{"formula": "CrSi2-type NbGe2", "xc": "PBEsol+DMFT", "largest lasting magnetic moment of any d shell in the paramagnetic regime [μ_B]": 0.113, "maximum equal-time d-shell moment [μ_B]": 1.728, "quasi-particle mass in units of the bare band mass": 1.074}
{"formula": "Ni3CuS8", "sg": "No. 148", "case": "Zn_Ni defect, 1 in 6", "xc": "r2SCAN+rVV10", "spin polarisation in the vicinity of the Fermi level [%]": 43.46, "total magnetic moment per cell [μ_B]": 8.002, "largest single-site spin moment (m_max) [μ_B]": 1.301}
{"formula": "LaY2Lu3O9", "sg": "No. 8", "case": "neutral V_O defect (next to 2 La and 2 Lu), 30-atom cell, from the pure elements", "xc": "r2SCAN meta-GGA", "ΔEf [eV]": 6.93}
{"formula": "NbPtGe", "sg": "Pnma", "case": "(001) surface, 3.7 Å film", "xc": "HSE06 hybrid DFT", "calculated energy gap [eV]": 0.00, "observed": "bulk NbPtGe (Pnma): band gap = 0 eV (metallic, no gap)"}
{"formula": "Ta5W4Pt", "sg": "P4/mmm", "case": "(110) surface, 6.9 Å film", "xc": "HSE06 hybrid DFT", "near-Fermi-level density of states (DOS, window half-width ≈ 0.2 eV) [states/eV per atom]": 0.666}
{"formula": "VMoPt4", "sg": "Pmmm", "xc": "r2SCAN meta-GGA", "lattice parameter along the a axis [Å]": 2.739, "unit-cell edge length b [Å]": 3.900, "c-axis lattice parameter [Å]": 8.318, "theoretical density [g/cm3]": 17.33, "mean NN distance [Å]": 2.713, "mean nearest-neighbour (NN) distance of vanadium for a coordination number of 12 [Å]": 2.742}
{"formula": "AuSn3Sb(001) surface", "sg": "No. 14", "case": "11.9 Å film", "xc": "BEEF-vdW", "remark": "doubtful: it includes the strain energy of another functional's geometry", "surface energy σ [J/m²]": 0.27}
{"formula": "Pt3S4Te2(010) surface", "sg": "No. 12", "case": "11.3 Å film", "xc": "r2SCAN meta-GGA", "WF [eV]": 5.55}
{"formula": "Ca5Ir3O12", "sg": "No. 189", "case": "Zr_Ca defect (7-fold site), 1 in 10", "xc": "rev-vdW-DF2", "remark": "doubtful: the average over energy may be far from the value at the Fermi level itself, and can even change the other way", "near-Fermi-level density of states (DOS, window half-width ≈ 0.4 eV) [states/eV per atom]": 0.480}
{"formula": "NbW3S3Se5", "sg": "No. 6", "xc": "LAK", "near-Fermi-level density of states (DOS, window half-width ≈ 0.4 eV) [states/eV per atom]": 0.221}
{"formula": "Ba4AgGe(001) surface", "sg": "No. 15", "case": "12.3 Å film", "xc": "r2SCAN meta-GGA", "surface energy σ [J/m²]": 0.43}
{"formula": "orthorhombic Cd2SnO4", "case": "neutral Al_i defect, 28-atom cell, from the pure elements", "xc": "r2SCAN meta-GGA", "ΔEf [eV]": 1.25}
{"formula": "BaZrO3", "sg": "No. 140", "xc": "DFT (PBEsol)", "B0 [GPa]": 157}
{"formula": "Sr2NiGe2(010) surface", "sg": "No. 12", "case": "6.4 Å film", "xc": "PET-OMAD-S (machine-learned potential)", "surface energy σ [J/m²]": 0.86}
{"formula": "CaPtAuAl2", "sg": "No. 129", "case": "neutral Ca_Au defect, 30-atom cell, from the pure elements", "xc": "DFT (PBEsol)", "ΔEf [eV]": 1.53}
{"formula": "In2TeS4(100) surface", "sg": "No. 87", "case": "7.3 Å film", "xc": "r2SCAN meta-GGA", "ionisation energy [eV]": 6.17}
{"formula": "antiperovskite Sr3SnO", "case": "As_Sn defect, 14.3% As", "xc": "r2SCAN meta-GGA", "lattice parameter along the a axis [Å]": 5.125, "avg. dopant–NN distance (12 neighbors) [Å]": 3.622, "volumetric strain based on volume per atom [%]": -1.240}
{"formula": "VRh2Pt", "sg": "No. 40", "case": "neutral Rh_V defect, 32-atom cell, from the pure elements", "xc": "HSE06 hybrid DFT", "remark": "doubtful: it includes the strain energy of another functional's geometry", "ΔEf [eV]": 2.45}
{"formula": "Sc4Co3Cu", "sg": "P4/mmm", "xc": "DFT (PBEsol)", "near-Fermi-level density of states (DOS, window half-width ≈ 0.4 eV) [states/eV per atom]": 0.627, "spin polarisation in the vicinity of the Fermi level [%]": 1.17, "largest single-site spin moment (m_max) [μ_B]": 0.201}
{"formula": "Li3PrSb2", "sg": "No. 164", "case": "neutral V_Li defect (12-fold site), 36-atom cell, from the pure elements", "xc": "DFT (PBEsol)", "remark": "doubtful", "ΔEf [eV]": 1.20}
{"formula": "In2Al5P3Sb4", "sg": "No. 160", "xc": "MACE-MPA-0 (machine-learned potential)", "formation energy [eV atom⁻¹]": -0.22}
{"formula": "Sr2Pt2Al3", "sg": "C2/m", "xc": "DFT-LDA", "near-Fermi-level density of states (DOS, window half-width ≈ 0.2 eV) [states/eV per atom]": 0.420}
{"formula": "ordered Cs0.25Rb0.75MgP", "sg": "No. 107", "xc": "HSE06 hybrid DFT", "theoretical density [g/cm3]": 3.069, "mean NN distance [Å]": 2.927, "lattice parameter along the a axis [Å]": 6.356, "c-axis lattice parameter [Å]": 16.35, "mean nearest-neighbour (NN) distance of cesium for a coordination number of 18 [Å]": 3.956, "mean nearest-neighbour (NN) distance of rubidium for a coordination number of 18 [Å]": 3.925}
{"formula": "WAl12", "sg": "No. 204", "case": "Zr_Al defect, 1 in 24", "xc": "DFT-LDA", "near-Fermi-level density of states (DOS, window half-width ≈ 0.4 eV) [states/eV per atom]": 0.392}
{"formula": "La2Pd5Si2", "sg": "No. 123", "case": "neutral V_La defect (12-fold site), 36-atom cell", "xc": "HSE06 hybrid DFT", "near-Fermi-level density of states (DOS, window half-width ≈ 0.4 eV) [states/eV per atom]": 0.430}
{"formula": "InGa3P3Sb", "sg": "P3m1", "case": "(11-20) surface, 8.1 Å film", "xc": "HISS+SOC", "calculated energy gap [eV]": 1.92}
{"formula": "WMo2Co2", "sg": "No. 107", "xc": "DFT (PBEsol)", "atomic volume [Å^3/atom]": 13.4}
{"formula": "Mo5Cr3N8", "sg": "P3m1", "case": "S substituting for N (site 7 of 8), 4.17% S", "xc": "HISS", "near-Fermi-level density of states (DOS, window half-width ≈ 0.4 eV) [states/eV per atom]": 0.242}
{"formula": "γ-GaSe", "sg": "R3m", "case": "Li substituting for Se (site 2 of 2), 1 in 14", "xc": "DFT (PBEsol)", "remark": "doubtful: the moment doesn't fit the electron count, so bands are partly filled on this k-mesh", "total magnetic moment per cell [μ_B]": 0.757, "largest single-site spin moment (m_max) [μ_B]": 0.136}
{"formula": "Mg4Rh2AuCu", "sg": "No. 166", "case": "In_Mg defect (14-fold site), 1 in 16", "xc": "HSE12s", "near-Fermi-level density of states (DOS, window half-width ≈ 0.4 eV) [states/eV per atom]": 0.320}
{"formula": "Cr3Al4(100) surface", "sg": "No. 139", "case": "4.5 Å film", "xc": "MVS", "remark": "doubtful", "near-Fermi-level density of states (DOS, window half-width ≈ 0.2 eV) [states/eV per atom]": 0.445, "spin polarisation in the vicinity of the Fermi level [%]": 9.69, "largest single-site spin moment (m_max) [μ_B]": 3.939}
{"formula": "V4AlSe8(001) surface", "sg": "No. 216", "case": "10.1 Å film", "xc": "PBEsol+DMFT", "largest lasting magnetic moment of any d shell in the paramagnetic regime [μ_B]": 1.757, "maximum equal-time d-shell moment [μ_B]": 2.326}